SG4 predicts that antifluorite Mg2Si (pressure: 1.5 GPa) has a mean atomic volume of 20.5 Å^3/atom. As measured, Mg2Si (Fm-3m) at ambient pressure has a volume of 21.22 Å³/atom (diffraction).